Calculated properties

crystal & space group & case & measured & theory & result \\
\hline
PuMnAl2 & Cmcm & - & - & r2SCAN & shear modulus of elasticity 43 GPa; Young's modulus (Y) 108 GPa \\
wurtz-stannite AgCd$_2$GaS$_4$ & - & - & optical gap = 2.15 eV (orthorhombic, 300 K), band gap = 2.28 eV (single crystal, 297 K, optical absorption edge), density = 4.726 g/cm³ (orthorhombic, X-ray density) & HSE06+D3 & calculated E$_g$ (direct) 2.32 eV; calculated SOC-corrected band gap 2.31 eV; mass per unit volume 4.85 g/cc; decomposition energy ΔE$_d$ (compound minus competing phases) 0 meV/atom \\
CrMn$_6$Ge$_6$ & P6/mmm, hexagonal & - & - & r2SCAN & highest magnetic moment on any atom 3.68 μB; saturation magnetization 0.63 T; absolute DOS spin polarization at E$_F$ 36 %; E(lowest non-FM order) − E(FM) -38 meV per magnetic atom \\
SrRuSi$_2$ & P2$_1$/m, monoclinic & - & - & r2SCAN+rVV10 & formation energy -0.6 eV/atom \\
GaSiSe$_3$ & R$\bar{3}$, rhombohedral & - & - & r2SCAN+rVV10 & volume 23 Å^3/atom \\
Sb2O(SO4)2 & P41212 & - & - & PBEsol & shear modulus of elasticity 15 GPa; Young's modulus (Y) 34 GPa \\
Ir$_7$Sn$_4$B$_3$ & P6$_3$/m, hexagonal & - & volume = 14.96 Å³/atom (diffraction) & r2SCAN & volume 15 Å^3/atom \\
wurtzite ZnSe & P63mc & - & - & the study of doping limits (r2SCAN, against HSE06's band edges) & n-type pinning energy below the CBM -0.09 eV; p-type pinning level E$_{pin}$ − E$_{VBM}$ -0.61 eV \\
ordered CdSe$_{0.8}$S$_{0.2}$ & R3m, rhombohedral & - & - & r2SCAN & volume 28 Å^3/atom \\
Ta$_5$Nb$_4$ & Fmmm, orthorhombic & - & - & r2SCAN & shear modulus of elasticity 52 GPa; Young's modulus (Y) 143 GPa \\
Nb4GaGeC2 & P-6m2 & - & - & r2SCAN & mass per unit volume 7.75 g/cc; decomposition energy ΔE$_d$ (compound minus competing phases) 16 meV/atom; crystal binding energy relative to isolated atoms 6.55 eV/atom; electronic density of states at the Fermi level N(E$_F$) 0.34 per eV per atom \\
copper niobium selenide & I$\bar{4}$2m, tetragonal & - & - & r2SCAN & mass per unit volume 5.71 g/cc; decomposition energy ΔE$_d$ (compound minus competing phases) 155 meV/atom; crystal binding energy relative to isolated atoms 3.98 eV/atom \\
Ti3Mo3B4 & Amm2 & (131) surface & - & r2SCAN & surface energy 3.2 J m⁻² \\
VMoC & P3m1 & - & VMoC (hexagonal): band gap = 0 eV (a metal, no gap) & r2SCAN & calculated band-gap energy 0.0 eV \\
ZrMn$_2$ & P6$_3$/mmc, hexagonal & - & - & r2SCAN & shear modulus of elasticity 80 GPa; Young's modulus (Y) 182 GPa \\
Y$_2$Si$_3$ & Imm2, orthorhombic & - & - & r2SCAN & compression modulus 82 GPa \\